First-principles data

Ga1 N6 Sc5 (space group C2/m, no. 12), neutral Sc-site vacancy (V_Sc) (site 1 of 3), 36-atom simulation cell by mBEEF (remark: doubtful: the moment doesn't fit the electron count, so bands are partly filled on this k-mesh) => total magnetization of the cell 1.349 μB, largest atomic spin magnetic moment 0.223 μB
CaIrO3 (space group R-3), (0001) surface, 9.7 Å film by r²SCAN => CBM depth below vacuum 4.89 eV
Se1 Te3 W2, substitutional Mo impurity at the W site (Mo_W) (next to 2 Se and 4 Te) in a sheet, on 1 of 12 sublattice sites by r²SCAN => substitutional energy -0.61 eV
Fe2Sb3 (space group R-3c), (10-11) surface, 10.4 Å film by HISS => computed energy gap 0.00 eV
Al1 Pd4 Zn1 Zr2 (space group P-3m1, no. 164), neutral Zr-on-Al antisite defect (Zr_Al), 72-atom simulation cell by HSE06 => N(E) within ~0.4 eV of EF 0.468 states/eV per atom
TaIrZn2 (space group F-43m) by HSE06 => computed Eg^dir 1.528 eV, hole eff. mass (directional harmonic avg.) 0.491 m_e
Ca2 Sn1 Te3 (space group Immm, no. 71) by MACE-MPA-0 (machine-learned potential) => average volume per atom 33.2 Å3/atom
Mg1 Se2 Sr1(10-10) slab (space group R-3m, no. 166), thickness t = 9.5 Å by r²SCAN (remark: doubtful: the cells may differ in a second way, such as a distortion that only some of them made, so their differences needn't come from the stated change) => CBM depth below vacuum 3.15 eV
O8 P2 Sr1 Ti1 (space group C2/c, no. 15) by HSE06 => length of lattice vector a 16.65 Å, lattice constant b 5.170 Å, lattice constant c 8.207 Å [measured: a = 16.462, b = 5.172, c = 8.119 Å (single crystal, single-crystal X-ray diffraction, on the paper's own axes)]
Co1 Nb1 Ru1(10-10) slab (space group P63/mmc, no. 194), thickness t = 14.5 Å by MACE-MPA-0 (machine-learned potential) => surface energy γ 2.50 J/m²
Co1 Hf3 Rh2 (space group P4/mmm, no. 123) by PET-OMat-S (machine-learned potential) => polycrystalline shear modulus in the Voigt-Reuss-Hill approximation 49.65 GPa, VRH Young's modulus 135.7 GPa, C11 221.3 GPa, C12 138.9 GPa, C13 137.9 GPa, C33 258.0 GPa
Ag1 Cu1 Ni1 Sn1(010) slab (space group Ama2, no. 40), thickness t = 13.4 Å by HSE06 => computed energy gap 0.00 eV
Al1 Co2 Hf2 Pt2 Zn1 (space group P-4m2, no. 115), neutral Hf-on-Pt antisite defect (Hf_Pt), 32-atom supercell, elemental reference states by r²SCAN (remark: doubtful) => defect formation enthalpy ΔHf 4.21 eV
Cd2 S3 Zn1(10-10) slab (space group P63mc, no. 186), thickness t = 6.9 Å by r²SCAN => valence band maximum below the vacuum level 6.09 eV
Al1 Hf2 Nb1(010) slab (space group Cmcm, no. 63), thickness t = 4.9 Å by PBEsol => N(E) within ~0.2 eV of EF 0.888 states/eV per atom
Co1 S3 V1 (space group P21/m, no. 11), neutral S-site vacancy (v_S) (4-fold site), 30-atom simulation cell by r²SCAN+rVV10 (remark: doubtful) => N(E) within ~0.4 eV of EF 0.400 states/eV per atom, DOS spin polarization near EF 48.81 %, total magnetization of the cell 11.99 μB, largest atomic spin magnetic moment 1.552 μB
Al1 Ba2 Pt2 (space group R-3m, no. 166) by r²SCAN => N(E) within ~0.2 eV of EF 0.677 states/eV per atom
Ti4Mo2CoNi (space group I4/mmm) by MS-PBEl => N(E) within ~0.4 eV of EF 0.914 states/eV per atom, ΔE_mix vs. P4/mmm Ti2MoNi and P4/mmm Ti2MoCo 22.30 meV atom⁻¹
Nb4BSi (space group P4/mcc), V substituting for Nb, 1 in 16 by r²SCAN => length of lattice vector a 5.971 Å, lattice constant c 4.983 Å, relative change in volume per atom -1.270 %
Sn1 Te2 Y3 (space group C2/c, no. 15), substitutional Se impurity at the Te site (Se_Te) (site 2 of 2), on 1 of 12 sublattice sites by PBEsol => N(E) within ~0.4 eV of EF 0.325 states/eV per atom
Sc2Pt3IrGe4 (space group C222) by LDA => N(E) within ~0.4 eV of EF 0.457 states/eV per atom
AlB2-type NbB2 (space group P6/mmm, no. 191), substitutional Y impurity at the Nb site (Y_Nb), 12.5% Y-doped by LDA => N(E) within ~0.4 eV of EF 0.305 states/eV per atom
Na4H12N8C8O11F (space group Cm, no. 8) by PBEsol => largest atomic spin magnetic moment 0.297 μB
Br6 Cs1 Mn1 Y1 (space group P312, no. 149) by HISS => largest atomic spin magnetic moment 4.713 μB
Co1 Si4 Ti1 (space group R-3m, no. 166), substitutional Ni impurity at the Si site (Ni_Si) (6-fold site), on 1 of 16 sublattice sites by LDA => N(E) within ~0.4 eV of EF 0.457 states/eV per atom
Ge3 N4 O3 Y2 (space group P-421m, no. 113) by GW (G0W0@r²SCAN) => computed energy gap 3.86 eV
Cs3AgO (space group P63/mmc) by PBEsol => me* 0.59 m_e
ilmenite-type ZnSnO3 by SCAN0 => computed largest Eg near the Fermi energy 4.483 eV, computed electronic gap between occupied and empty levels 4.483 eV [measured: optical gap = 3.7 eV (at an unstated temperature, by optical absorption)]
LiH3Si2O6 (space group Fdd2) by AK13 => average electronic part of the relative permittivity 2.230, static refractive index n(0) averaged over directions 1.493
Sn1 Te8 Ti4 (space group I-4m2, no. 119), neutral Te-site vacancy (V_Te) (3-fold site), 26-atom simulation cell by HSE06 => N(E) within ~0.4 eV of EF 0.114 states/eV per atom, DOS spin polarization near EF 39.29 %, total magnetization of the cell 7.366 μB, largest atomic spin magnetic moment 1.021 μB
Hf2 O9 Pb3 Sn1 (space group P3m1, no. 156), substitutional P impurity at the O site (P_O) (site 2 of 3), on 1 of 18 sublattice sites by LAK (remark: doubtful) => total magnetization of the cell 0.500 μB, largest atomic spin magnetic moment 0.156 μB
Cd4HgZn3Se8 (space group P3m1), Sb substituting for Se (site 4 of 8), 1 in 24 by MS1 (remark: doubtful: it includes the strain energy of another functional's geometry) => substitutional energy 2.40 eV